{"compound": "BGe5N8", "space_group": "P1, no. 1", "system": "far pair", "method": "HISS", "remark": "doubtful: the moment doesn't fit the electron count, so bands are partly filled on this k-mesh", "theoretical widest DOS gap near the Fermi level E_F [eV]": 3.104, "theoretical energy gap between occupied and unoccupied states [eV]": 0.000, "cell spin magnetic moment [μB]": 1, "maximum site-projected spin moment [μB]": 0.609}
{"compound": "MnNiSe2O8", "space_group": "P-3m1, no. 164", "method": "DFT (LDA)", "remark": "not the ground state; doubtful", "theoretical widest DOS gap near the Fermi level E_F [eV]": 1.107}
{"compound": "K3Ta2NbO9", "space_group": "Cmmm, no. 65", "system": "neutral Ta-site vacancy, 30-atom cell", "method": "DFT-HSE06", "remark": "doubtful: the run may have ended in a false, metastable or unconverged electronic or spin state", "theoretical widest DOS gap near the Fermi level E_F [eV]": 1.484, "theoretical energy gap between occupied and unoccupied states [eV]": 0.000}
{"compound": "cobalt yellow (K3CoN6O12)", "method": "DFT-PBEsol", "theoretical widest DOS gap near the Fermi level E_F [eV]": 2.694, "theoretical energy gap between occupied and unoccupied states [eV]": 2.694}
{"compound": "Ge8SSe6Te", "space_group": "P1", "system": "neutral Ge vacancy (site 4 of 8), 32-atom cell", "method": "DFT-HSE06", "theoretical widest DOS gap near the Fermi level E_F [eV]": 0.314, "theoretical energy gap between occupied and unoccupied states [eV]": 0.000}
{"compound": "tetragonal SrTiO3", "space_group": "I4/mcm", "system": "In substituting for Sr, 1 in 8", "method": "DD-r2SCANH", "remark": "doubtful: the cell's symmetry or starting geometry may have kept it from a lower structure", "theoretical widest DOS gap near the Fermi level E_F [eV]": 3.666, "theoretical energy gap between occupied and unoccupied states [eV]": 0.000, "cell spin magnetic moment [μB]": 0.250, "maximum site-projected spin moment [μB]": 0.028, "experimental value": "undoped SrTiO3 (perovskite, I4/mcm): band gap 3.22 eV (single crystal, 8 K, photoluminescence)"}
{"compound": "chalcopyrite copper gallium disulfide", "method": "DD-RSH-CAM", "theoretical widest DOS gap near the Fermi level E_F [eV]": 2.716, "theoretical energy gap between occupied and unoccupied states [eV]": 2.716, "experimental value": "band gap 2.54 eV (chalcopyrite, single crystal, 10 K, A-exciton series limit, E parallel c, exciton reflectivity spectra)"}
{"compound": "Li7VN4", "space_group": "P42/nmc", "system": "neutral V vacancy, 48-atom cell", "method": "DFT-PBEsol", "theoretical widest DOS gap near the Fermi level E_F [eV]": 2.080, "theoretical energy gap between occupied and unoccupied states [eV]": 0.000}
{"compound": "magnesium pyrovanadate", "space_group": "C2/c, no. 15", "system": "neutral O-site vacancy (site 1 of 4), 44-atom cell", "method": "HSEsol", "theoretical widest DOS gap near the Fermi level E_F [eV]": 2.852, "theoretical energy gap between occupied and unoccupied states [eV]": 2.852}
{"compound": "palmierite-type strontium orthovanadate", "system": "Rh replacing Sr (10-fold site), 1 in 6", "method": "DSH", "theoretical widest DOS gap near the Fermi level E_F [eV]": 4.970, "theoretical energy gap between occupied and unoccupied states [eV]": 4.970, "cell spin magnetic moment [μB]": 3, "experimental value": "undoped Sr3V2O8 (R-3m): band gap 3.75 eV (powder, UV-vis diffuse reflectance)"}
{"compound": "rhombohedral bismuth triselenide", "space_group": "R-3m, no. 166", "method": "optB88-vdW", "theoretical widest DOS gap near the Fermi level E_F [eV]": 0.360, "theoretical energy gap between occupied and unoccupied states [eV]": 0.360, "experimental value": "band gap 0.27 eV (tetradymite, 298 K)"}
{"compound": "Sb6STe8", "space_group": "Cm, no. 8", "system": "neutral Te-site vacancy (site 1 of 5), 30-atom cell", "method": "B3LYP", "theoretical widest DOS gap near the Fermi level E_F [eV]": 0.890, "theoretical energy gap between occupied and unoccupied states [eV]": 0.890}
{"compound": "iron(III) chloride", "space_group": "P1, no. 1", "method": "DFT-r2SCAN", "theoretical widest DOS gap near the Fermi level E_F [eV]": 1.796, "theoretical energy gap between occupied and unoccupied states [eV]": 1.796}
{"compound": "antifluorite dimagnesium germanide", "space_group": "Fm-3m, no. 225", "method": "PBEsol0", "theoretical widest DOS gap near the Fermi level E_F [eV]": 1.102, "theoretical energy gap between occupied and unoccupied states [eV]": 1.102, "experimental value": "band gap 0.53 eV (300 K, indirect)"}
{"compound": "Ta2NbVO10", "space_group": "Amm2, no. 38", "system": "neutral O-site vacancy (site 2 of 6), 28-atom cell", "method": "DFT-HSE06", "theoretical widest DOS gap near the Fermi level E_F [eV]": 2.773, "theoretical energy gap between occupied and unoccupied states [eV]": 2.773, "cell spin magnetic moment [μB]": 2, "maximum site-projected spin moment [μB]": 0.786}
{"compound": "ordered Ga0.625Al0.375Sb", "space_group": "Amm2, no. 38", "system": "Si replacing Al (site 2 of 2), 1 in 6", "method": "DFT-HSE06", "theoretical widest DOS gap near the Fermi level E_F [eV]": 0.680, "theoretical energy gap between occupied and unoccupied states [eV]": 0.000}